Compound; Space group; Theory; Result; expt.
MgCd7Al8Sb8Te8; P1; HSEsol; average volume per atom 31 Å³ per atom; -
ordered Cu₂MgGeTe₃.₇₅Se₀.₂₅; Cm; HSEsol; formation enthalpy -0.4 eV per atom; -
MgOsO₄; Cmmm; r2SCAN+rVV10; average volume per atom 11 Å³ per atom; -
ordered AgGaTe₁.₅Se₀.₅; C2; HSE06; "Nv*K* for holes (HSE06) 0.9; minimum effective mass of holes over all directions at the HSE06 level 0.25 m₀; HSE06 hole effective mass along the heaviest direction 0.59 m₀; HSE06 minimum direct VB1–VB2 splitting near the VBM 0.12 eV; assured Nv*K* for holes (HSE06) 0.9; assured valence-band density of states effective mass at the HSE06 level 0.36 m₀"; -
Cd₂Ir₂O₇ pyrochlore; -; PBEsol; "crystallographic density Dx 9.31 g/cm^3; energy above the convex hull of competing phases -78 meV atom⁻¹; electronic DOS g(EF) 0.79 per eV per atom"; -
La2SnSb; R-3m; r2SCAN; average volume per atom 35 Å³ per atom; -
zinc-blende ZnSe; -; r2SCAN; average volume per atom 23 Å³ per atom; volume = 22.76 Å³/atom (diffraction)
Os5ZnSi4; P4/mmm; r2SCAN; formation enthalpy -0.2 eV per atom; -
KCa(CO₃)F; P6̄m2; derived from HSE06, and from the study of self-trapping (r2SCAN+rVV10, with the carrier's self-interaction removed), with any spin-orbit correction; calculated separation of the self-trapped hole level from the CBM (any SOC correction included in the gap) 4.09 eV; -
CsBiS₂; R3̄m; r2SCAN+rVV10; "G 24 GPa; modulus of elasticity in tension 60 GPa"; -
lithiotantite (LiTa₃O₈); -; HSE06; formation energy E_f of the most favorable swap defect between two different elements 1.86 eV; -
La2Ni2Ag; Cmmm; r2SCAN; "crystallographic density Dx 7.61 g/cm^3; energy above the convex hull of competing phases -12 meV atom⁻¹; energy of cohesion 4.30 eV per atom; electronic DOS g(EF) 0.80 per eV per atom"; -